Computed values

potassium chloride by DFT-LDA => calculated energy band gap 5.14 eV [experiment: band gap 8.7 eV (single crystal, direct)]
antifluorite potassium hexachloroplatinate(IV) by DFT (PBEsol) => ν_VRH 0.276, longitudinal wave velocity of the polycrystalline aggregate 2.773 km/s, S-wave velocity of the polycrystalline material 1.542 km/s, θD from the mean sound velocity 173.8 K
rocksalt barium telluride (Fm-3m), -2% biaxial strain in the (001) plane by r2SCAN meta-GGA => average volume per atom 42.5 Å³ per atom [experiment: unstrained BaTe (Fm-3m): volume 42.62 Å³/atom (diffraction)]
trigonal BeCdSSe (P3m1) by DFT (PBEsol) => average volume per atom 20.5 Å³ per atom